Calculations on MgTiO3 (R3m) with PBEsol yield a theoretical electronic band gap of 2.26 eV. Experimentally, MgTiO3 (geikielite, R-3) has a band gap of 3.7 eV.
With PBE, we obtain for rutile-type RhO₂ an average DOS within approximately ±0.2 eV of the Fermi level of 0.600 states/eV per atom.
With SCAN, we obtain for NbGe₂ (I4/mmm, #139) (starting model isostructural with MoSi₂) (remark: doubtful: it includes the strain energy of another functional's geometry) an energy per atom referenced to the Fddd structure of 22.91 meV/atom.
Calculations on WTaSi2 (Pmc21) with r2SCAN yield a cell volume per atom of 14.7 Å3/atom.
Calculations on Hg₃Mg₃Se₅S (Cm, #8) ((001) plane strained biaxially by +1%) with PBE (remark: doubtful: the gap is so narrow that the bands may be inverted) yield a direction-averaged hole mass mh (harmonic mean) of 0.137 m0.
With EAM (force field), we obtain for W2Mo (Fmmm) (+1.5% uniaxial strain along [010]) a total energy per atom referenced to zero strain of 4.122 meV/atom and a uniaxial stress σ (positive in tension) of 5.571 GPa.
With HSE06@PBE, we obtain for GeSe (Cmcm, #63) a theoretical minimum direct band gap of 1.149 eV. Measurements on GeSe (Pnma) find a smallest direct gap of 1.15 eV (single crystal, room-temperature absorption).
With SCAN, we obtain for SnTi₂PbO₆ (Fm3̄m, #225) a theoretical minimum direct band gap of 1.654 eV.
With LDA, we obtain for YScInN3 (Cm) (+3% shear strain between [001] and [010]) a CBM effective mass of 0.35 m0.
Calculations on AuCu3-type Sn₃La (uniaxial strain ε = +0.75% along [001]) with PBEsol (remark: without LO-TO splitting) yield a highest optical phonon frequency at Γ of 147 cm^-1.
Calculations on VNb₂O₆ (P4₂/mnm, #136) with PBE+U yield a heat of formation of -2.88 eV per atom.
With PBE, we obtain for Pt₅La (P6/mmm, #191) ((0001) plane strained biaxially by -1.5%) a cell volume per atom of 18.7 Å3/atom. When unstrained Pt5La (P6/mmm) is measured, the volume is 18.42 Å³/atom (diffraction).
With r2SCAN, we obtain for ordered Ta₀.₅Nb₀.₅C (Fd3̄m, #227) a cell volume per atom of 11.2 Å3/atom.
Calculations on Pt (Fm3̄m, #225) ((111) plane strained biaxially by -1.2%) with PBE yield a theoretical electronic band gap of 0.00 eV. Experiment gives unstrained Pt (Fm-3m) a band gap of 0 eV (a metal, no gap).
Calculations on a sheet of IrRuCl6 (+2% uniaxial strain along a shortest lattice vector, other dimensions held) with HSE06 yield a maximum site-projected spin moment of 0.871 Bohr magnetons.
With PBEsol, we obtain for a two-dimensional structure of ordered ReS₀.₅Se₁.₅ (in the unit cell of W₂SSe₃) an average DOS within approximately ±0.2 eV of the Fermi level of 0.347 states/eV per atom.
With PBE, we obtain for CdMgSTe (R3m, #160) ((112̄0) plane strained biaxially by -1%) a theoretical electronic band gap of 0.76 eV.
Calculations on a two-dimensional structure of BiSbSe₂Te (ε = +4% along the shortest lattice translation, zero transverse strain) with HSE06 (remark: doubtful) yield an E_vac − E_CBM of 4.93 eV.
With PBE, we obtain for NaCl-type RbBr ((110) plane strained biaxially by +3%) a lowest Γ-point phonon frequency excluding acoustic modes (imaginary reported as negative) of 57.69 cm^-1, a ⟨ε∞⟩ of 2.417 and a mean long-wavelength refractive index of 1.555. As measured, unstrained RbBr (Fm-3m) has an electronic permittivity of 2.411 (at 589 nm, at sodium D line, not extrapolated to infinite wavelength) and a refractive index of 1.53 (wavelength 1-8 um).
Calculations on a sheet of WTeSe (+0.75% biaxial strain in its plane) with PBEsol yield an E_vac − E_CBM of 3.53 eV.
With PBEsol, we obtain for BeCd₃S₂Se₂ (Cmm2, #35) (remark: doubtful) a ⟨ε∞⟩ of 6.776 and a mean long-wavelength refractive index of 2.603.
With LAK, we obtain for VGaO₄ (Cmmm, #65) a theoretical electronic band gap of 0.79 eV.
With PBE+D3(BJ), we obtain for Ca₂O (R3̄m, #166) a cell volume per atom of 21.0 Å3/atom.
Calculations on ordered Hf₀.₅Zr₀.₅O₂ (P4̄m2, #115) ((001) plane strained biaxially by -0.8%) with PBE yield a perpendicular strain ε⊥ along the (001) normal of 0.354 %.